WC-type WN
functional: CHGNet 0.3.0 (machine-learned potential)
bulk modulus K: 340 GPa
experiment: bulk modulus = 342 GPa (powder, hydrostatic volume compression)

Ga4Se3Te3 (C2)
functional: PET-OMAD-S (machine-learned potential)
bulk modulus K: 25 GPa

B1 PbS
functional: DFT-PBEsol
bulk modulus K: 60 GPa
experiment: bulk modulus = 59.33 GPa (rock salt, single crystal, from stiffness constants)

cubic TaC
functional: SevenNet-l3i5 (machine-learned potential)
bulk modulus K: 326 GPa
experiment: bulk modulus = 283 GPa (rock salt, single crystal, from measured single-crystal elastic constants)

W2VGe3Si3 (I4mm, No. 107)
functional: PET-OMat-S (machine-learned potential)
bulk modulus K: 175 GPa

MnMgSeTe (Pm, No. 6)
functional: PET-OMat-S (machine-learned potential)
bulk modulus K: 55 GPa

cubic perovskite ZrPbO3
functional: DFT (LDA)
bulk modulus K: 182 GPa
experiment: ZrPbO3 (Pbam): bulk modulus = 102 GPa

P2MoO8 (Pnnm, No. 58)
functional: PET-OMat-S (machine-learned potential)
bulk modulus K: 91 GPa

Sc3InGa2N6 (P3m1)
functional: PET-OMat-S+D3(BJ) (machine-learned potential)
bulk modulus K: 200 GPa

MnFe3 intermetallic (Pm-3m, No. 221)
functional: DFT-PBE
remark: doubtful
bulk modulus K: 284 GPa

Pt3Ni3Pb2 (P-4m2)
functional: PET-OMat-S (machine-learned potential)
bulk modulus K: 155 GPa

TiNiAl2 intermetallic (P3m1, No. 156)
functional: EAM (force field)
bulk modulus K: 80 GPa

cobalt nickel silicide Co2Ni3Si10 (Immm, No. 71)
functional: SevenNet-l3i5 (machine-learned potential)
bulk modulus K: 175 GPa

anduoite (RuAs2)
functional: DFT (LDA)
bulk modulus K: 174 GPa

MnFe2Pt9 (P4/mmm)
functional: MACE-MPA-0 (machine-learned potential)
bulk modulus K: 240 GPa

ZrN (Fm-3m), on the lattice of InN
functional: PET-MAD-S 1.6 (machine-learned potential)
bulk modulus K: 197 GPa
experiment: unstrained ZrN (Fm-3m): bulk modulus = 248 GPa

ordered Hf0.5Ti0.5N (P4/mmm, No. 123)
functional: DFT-PBE
bulk modulus K: 266 GPa

HfNb4C5 (R-3m)
functional: PET-OMat-S (machine-learned potential)
bulk modulus K: 270 GPa

B1 PbTe
functional: DFT-PBE
bulk modulus K: 39 GPa
experiment: bulk modulus = 41.1 GPa (NaCl type, single crystal, 298 K, ultrasonic)

copper tungsten oxide Cu4WO4 (I4/mmm, No. 139)
functional: MACE-MPA-0 (machine-learned potential)
bulk modulus K: 123 GPa

hafnium niobium titanium oxide HfNbTi2O8 (Cmm2, No. 35)
functional: SevenNet-0 (machine-learned potential)
bulk modulus K: 199 GPa

RbH8GaN4 (P4/n, No. 85)
functional: SevenNet-l3i5+D3(BJ) (machine-learned potential)
bulk modulus K: 14 GPa

CoAl2 intermetallic (P-3m1, No. 164)
functional: DFT-PBEsol
bulk modulus K: 124 GPa

indium carbide InC (Fm-3m, No. 225)
functional: DFT-PBEsol
bulk modulus K: 144 GPa

indium gallium aluminum phosphide InGaAlP3 (P3m1, No. 156)
functional: GFN1-xTB (tight binding)
bulk modulus K: 71 GPa

Ga3PAs2 (I-4m2)
functional: DFT-PBE
bulk modulus K: 66 GPa

GaBP2 (P-4m2, No. 115)
functional: PET-MAD-S 1.6 (machine-learned potential)
bulk modulus K: 118 GPa

scandium gallium aluminum nitride Sc3Ga2AlN6 (C2/m, No. 12)
functional: PET-MAD-S 1.6 (machine-learned potential)
bulk modulus K: 212 GPa

platinum silicide PtSi (Pm-3m, No. 221)
functional: DFT-PBE
bulk modulus K: 182 GPa

ZnSiN2 (R3m, No. 160)
functional: PET-OMat-S+D3(BJ) (machine-learned potential)
bulk modulus K: 175 GPa

GaTlSeTe (C2, No. 5)
functional: MACE-MPA-0 (machine-learned potential)
bulk modulus K: 14 GPa

tantalum ruthenium selenide TaRuSe4 (P2_1/c, No. 14)
functional: MACE-MPA-0 (machine-learned potential)
bulk modulus K: 135 GPa